Calculated properties

When unstrained Mo (Im-3m) is measured, the band gap is 0 eV (a metal, no gap).
Q: What does HSE give for molybdenum (uniaxial [001] strain of -2.4%)?
A: The calculated E_gap is 0.00 eV.

Task: estimate the GGA-PBEsol result for NiBeZn2S4 in I-42m.
Answer: calculated E_gap 0.00 eV

Q: What does HSE give for triclinic magnesium pyrovanadate (uniaxial [010] strain of +1%)?
A: The calculated E_gap is 4.58 eV.

Task: estimate the HISS+SOC result for Nb6NiAu in Pm-3.
Answer: calculated E_gap 0.00 eV

Task: estimate the GW (G0W0@HSE06) result for Cd2Mg3Se5 in I-4m2.
Answer: calculated E_gap 3.01 eV

Q: What does HSE give for Co3AlNi4 in P2/m?
A: The calculated E_gap is 0.00 eV.

Q: What does HSE give for Mg3Pb4S3Se4 in R3m (+2.25% shear strain between [11-20] and [0001])?
A: The calculated E_gap is 0.70 eV.

Q: What does LDA give for CoPt5Si3 in I-4m2?
A: The calculated E_gap is 0.00 eV.